First-principles data

CdMgSSe(11$\bar{2}$0) slab in P3m1, trigonal, film 6.3 angstroms in thickness by GGA-PBE => conduction band minimum below the vacuum level 3.7 eV
Al$_{2}$In$_{3}$P$_{5}$ in Imm2, orthorhombic, neutral Al vacancy defect, 30 atoms per supercell, pure elements as reference by SevenNet-0+D3(BJ) (machine-learned potential) => formation energy 3.5 eV
VP, (10-10) film, about 8 Å thick, with Se for the outermost P by GGA-PBEsol => average nearest-neighbor distance 2.339 angstrom, distance between the outermost atomic planes 7.647 angstrom, distance from a substituted site to the nearest host atom in the film 2.515 angstrom
B2 RuTi, neutral N interstitial, supercell of 32 atoms by GGA-PBE => D(E) averaged from about 0.4 eV below to about 0.4 eV above E$_{F}$ 0.336 states/eV per atom
Ag$_{3}$Sb(1 0 0) slab in Pmmn, orthorhombic, film 9.8 angstroms in thickness by r2SCAN+D4 => E$_{vac}$ − E$_{F}$ 4.4 eV
GeN$_{2}$OSi(0 0 1) slab in P2$_{1}$, monoclinic, film 9.6 angstroms in thickness by WC => conduction band minimum below the vacuum level 3.7 eV
CuInSSe(0 1 0) slab in Cc, monoclinic, film 12.1 angstroms in thickness by revPBE+D3(BJ) (remark: doubtful: it includes the strain energy of another functional's geometry) => E$_{surf}$ 0.7 J/m2
O$_{4}$Pb$_{3}$Sn in I4mm, tetragonal, two-dimensional crystal, layer number N = 1 by LDA (remark: doubtful) => conduction band minimum below the vacuum level 2.0 eV
BrHg$_{2}$P in R3m, rhombohedral by PBE+D4 => calculated band gap E$_{g}$ 0.0 eV
CoLaSi in P4/nmm, tetragonal by GGA-PBEsol => a-axis length 3.994 angstrom, lattice constant c 7.179 angstrom; vs experiment: a = 4.064, c = 7.169 Å (polycrystal, X-ray diffraction)
Mg2CaCl6 in C2/m, sheet, 1 layer by HSE => conduction band minimum below the vacuum level 2.1 eV
Ni$_{2}$RuSi$_{6}$ in P$\bar{3}$m1, trigonal by GGA-PBEsol => bulk modulus B 162 GPa
AlInSb$_{2}$ in R3m, rhombohedral, Ge-on-Sb substitution (next to 3 Al and 1 In), on 1 of 14 sublattice sites by LDA (remark: doubtful: it includes the strain energy of another functional's geometry) => substitutional energy 0.7 eV
B$_{2}$CoW$_{2}$(1 0 0) slab in Immm, orthorhombic, film 7.9 angstroms in thickness by LDA (remark: doubtful: it includes the strain energy of another functional's geometry) => E$_{surf}$ 4.4 J/m2
Sc2SeS2, sheet by GGA-PBEsol => conduction band minimum below the vacuum level 5.1 eV
Ga$_{5}$N$_{2}$PSb$_{2}$ in Cm, monoclinic by GGA-PBE => D(E) averaged from about 0.4 eV below to about 0.4 eV above E$_{F}$ 0.163 states/eV per atom